Simulation summary

(100) Ni2AuIn2 surface (P4/mbm, #127), 3.4-Å-thick slab by r²SCAN+rVV10 -> calculated band gap 0.00 eV
Li8Te3SeO16 (P2) by DFT (PBEsol) (remark: doubtful) -> calculated band gap 2.16 eV
AuCu2Zn, film, in (100) orientation,, thickness ~8 Å, Ag replacing the outermost Au atoms by vdW-DF-cx -> calculated band gap 0.00 eV
Zr5Ga3, film, in (101) orientation,, thickness ~7 Å, In replacing the outermost Ga atoms by HSE12s -> calculated band gap 0.00 eV
RbAgO2 (C2/c, #15) by HISS -> calculated band gap 3.72 eV
Ti2PtAgAl2 (P-6m2) by hybrid DFT (HSE06) -> calculated band gap 0.00 eV
(11-20) CaCu2As2 surface (P-3m1, #164), 6.0-Å-thick slab by hybrid DFT (HSE06) -> calculated band gap 0.00 eV
Mg2CdZn2S5 (I-4m2) by HSEsol -> calculated band gap 3.24 eV
RbLiPbCl6 (P312, #149) by DFT (PBEsol) -> calculated band gap 1.75 eV
(110) TlCuZrSe3 surface (Cmcm, #63), 11.0-Å-thick slab by hybrid DFT (HSE06) -> calculated band gap 1.59 eV
Mn3Ga2Al (Cmmm, #65) by hybrid DFT (HSE06) -> calculated band gap 0.00 eV
CoI3 (C2/m, #12), freestanding sheet, 3-layer-thick film by hybrid DFT (HSE06) -> calculated band gap 1.72 eV
(001) CeRu4Sn6 surface (I-42m, #121), 9.7-Å-thick slab by DFT (r2SCAN) -> calculated band gap 0.00 eV
BaRh2B2 (I4/mmm, #139) by hybrid DFT (HSE06) -> calculated band gap 0.00 eV
BaRh2Sb (R-3m, #166) by OFR2 -> calculated band gap 0.00 eV
Ti2Ir3Sn2 (R3m), (11-20) surface, 11.0 Å film by hybrid DFT (HSE06) -> calculated band gap 0.00 eV
In2Ga3PAs4 (Imm2), (100) surface, 8.2 Å film by hybrid DFT (HSE06) -> calculated band gap 1.66 eV
RbCdGeAs2 (P-1), (010) surface, 15.6 Å film by DFT (LDA) -> calculated band gap 0.79 eV
(110) Ti2VCN2 surface (I4/mmm, #139), 8.3-Å-thick slab by hybrid DFT (HSE06) -> calculated band gap 0.00 eV
(100) LaZn2GaAl surface (Imm2, #44), 10.5-Å-thick slab by r²SCAN+SOC -> calculated band gap 0.00 eV
Ti5GeSb2 (I4/mcm, #140) by DFT (LDA) -> calculated band gap 0.00 eV
(100) ordered PbS0.5Se0.5 surface (P4/nmm, #129), 13.0-Å-thick slab by hybrid DFT (HSE06) -> calculated band gap 1.52 eV [experimental value: bulk PbS0.5Se0.5 (alloy, Fm-3m): band gap = 0.33 eV (300 K)]
B4NP2As (Cm), (010) surface, 4.6 Å film by hybrid DFT (HSE06) -> calculated band gap 0.73 eV
MgZrPtAg (F-43m), (110) surface, 7.0 Å film by HSE12s -> calculated band gap 0.00 eV
YRhZn, film, in (10-10) orientation,, approximately 12 Å thick, indexed in the ordered unit cell, with Ir on the outermost Rh sites by HISS+SOC -> calculated band gap 0.00 eV
InSbGeTe4 (R3m) by hybrid DFT (HSE06) -> calculated band gap 0.46 eV
(100) Cs2SnCl3Br surface (I4mm, #107), 11.0-Å-thick slab by hybrid DFT (HSE06) -> calculated band gap 3.13 eV
(100) stannite Ag2CdGeSe4 surface (I-42m, #121), 5.9-Å-thick slab by HISS+SOC -> calculated band gap 2.21 eV
(11-20) HgSbAs surface (P3m1, #156), 4.0-Å-thick slab by DFT (PBEsol) -> calculated band gap 0.47 eV
AuGa, film, in (10-10) orientation,, thickness ~10 Å, Si replacing the outermost Ga atoms by DFT (LDA) -> calculated band gap 0.00 eV
(100) Nb2MnSi2 surface (P4/mbm, #127), 9.5-Å-thick slab by HISS (remark: not the ground state) -> calculated band gap 0.00 eV
YSc3Al4 (Im-3m) by hybrid DFT (HSE06) -> calculated band gap 0.00 eV